DFT results

As measured, ZrAg (P4/nmm) has a volume of 19.85 Å³/atom (diffraction). When B11 ZrAg is calculated with r2SCAN+SOC, the atomic volume is 20.0 A^3/atom.

When IrCo₄Al₇ in Pmmm (+1% biaxial strain in the (001) plane) is calculated with PET-OMat-S (machine-learned potential), the atomic volume is 15.1 A^3/atom.